- La2O2Te in I4/mmm, +4.5% biaxial strain in the (001) plane, other dimensions held: DFT (PBEsol) harmonic mean of the directional hole effective masses 0.551 m_e, strain energy E_s 48.02 meV/atom, average in-plane normal stress (+ tensile, − compressive) 7.321 GPa
- wurtzite CdSe in P6_3mc, hexagonal, -3% biaxial strain in the (0001) plane, other dimensions held: PBE+D3(BJ) effective mass of electrons 0.07 m_e [experimental value: unstrained CdSe (wurtzite, P63mc): electron mass = 0.13 m_e (300 K)]
- bulk Janus 2H-MoSSe, -1% biaxial strain in the (0001) plane: PET-MAD-S 1.6+D3(BJ) (machine-learned potential) average lattice thermal conductivity at 300 K 37.20 W/m·K, lattice thermal conductivity perpendicular to the c axis at 300 K 55.07 W/m·K, c-axis lattice thermal conductivity at 300 K 1.473 W/m·K, isotopically pure lattice thermal conductivity κ_pure at 300 K, averaged over x, y and z 40.99 W/m·K
- N1 Ta1 W1 in P3m1, trigonal: DFT (PBE) volume per atom 13.0 Å^3/atom
- Rb4I3F in Pm-3m: DFT-LDA volume per atom 41.4 Å^3/atom
- HfTi2NbN4 in P-6m2: r2SCAN meta-GGA min. optical phonon freq. at Γ (imag. as negative) 92.69 cm-1
- InI in Cmcm: MS2 effective mass of electrons 0.22 m_e
- chalcopyrite LiGaTe2 in I-42d, tetragonal: DFT (PBEsol) calculated bandgap 1.68 eV [experimental value: band gap = 2.41 eV]